Computed values

CsCuCl2 (I4/mcm) | HSE06 hybrid DFT | calculated band gap: 4.3 eV
MgFeInS4 (P3m1) | r2SCAN meta-GGA | calculated band gap: 0.7 eV
MnV2O6 (C2/m) | r²SCAN+U | calculated band gap: 1.8 eV
Ba3SnI2 (C2/m) | HSE06 hybrid DFT | calculated band gap: 0.4 eV
CrSI (P2_1/m) | r²SCAN+rVV10 | calculated band gap: 1.0 eV
Y2ZrAs2 (P4/mbm) | DFT (PBE) | calculated band gap: 0.0 eV
MgPdAl2 (Fm-3m) | r2SCAN meta-GGA | calculated band gap: 0.0 eV
Tl3ScF6 (Imm2) | HSE06 hybrid DFT | calculated band gap: 3.9 eV
chalcopyrite BeSiP2 | r²SCAN+rVV10 | calculated band gap: 1.4 eV
GePO2F5 (C2) | HSE06 hybrid DFT | calculated band gap: 7.4 eV
Hf6SnBAs (P-6) | r2SCAN meta-GGA | calculated band gap: 0.0 eV
BeCl2 (I-43m) | r²SCAN0 | calculated band gap: 9.2 eV
Ta3C2S2 (P-3m1), treated as non-magnetic | DFT (PBE) | calculated band gap: 0.0 eV
KBaHgBi (F-43m) | HSE06 hybrid DFT | calculated band gap: 1.1 eV
CeAgAl3 (I4mm) | r2SCAN meta-GGA | calculated band gap: 0.0 eV
TbRh3B2 (P6/mmm) | DFT (PBE) (remark: 4f levels left out) | calculated band gap: 0.0 eV
LiCuIn2Se4 (I-4) | HSE06 hybrid DFT | calculated band gap: 1.5 eV [lab value: LiCuIn2Se4 (alloy, I-42d): band gap = 1.5 eV]
LuOCl (Amm2) | r2SCAN meta-GGA | calculated band gap: 5.0 eV
CaThF6 (Fm-3m) | PBE0 | calculated band gap: 9.7 eV
NaRuP (P4/nmm) | HSE06 hybrid DFT | calculated band gap: 0.0 eV
Cs2KAlF6 (R-3m) | r2SCAN meta-GGA | calculated band gap: 7.4 eV
SrZrF6 (Fm-3m) | DFT (PBE) | calculated band gap: 7.0 eV
LiMgF3 (R3c) | HSE06 hybrid DFT | calculated band gap: 10.1 eV
La2PtSi3 (Pmma) | r2SCAN meta-GGA | calculated band gap: 0.0 eV